DFT results

rSCAN run on CoYZn4 in F-43m, No. 216, at 10 GPa finished: volume = 14 Å³/atom
hybrid DFT (HSE06) run on Hg3PbTe4 in I-42m, No. 121 finished: volume = 39 Å³/atom
DFT-PBEsol run on CoRh5 in P-3m1, No. 164 finished: volume = 13 Å³/atom
r²SCAN+rVV10 run on CoCuNb2 in I4/mmm, No. 139, ε_[110] = +1.5%, uniaxial finished: volume = 14 Å³/atom
DFT-PBEsol run on tetragonal Mo2B in I4/mcm, +1% uniaxial strain along [001] finished: volume = 12 Å³/atom; vs measured: unstrained Mo2B (I4/mcm): volume = 12.15 Å³/atom (diffraction)
BEEF-vdW run on CaFeGe2Ir in I-4m2, No. 119 finished: volume = 18 Å³/atom
hybrid DFT (HSE06) run on Au7Mo in P-6m2, No. 187 finished: volume = 17 Å³/atom
MACE-MPA-0 (machine-learned potential) run on Ba2CuIrO6 in I4/m, No. 87 finished: volume = 14 Å³/atom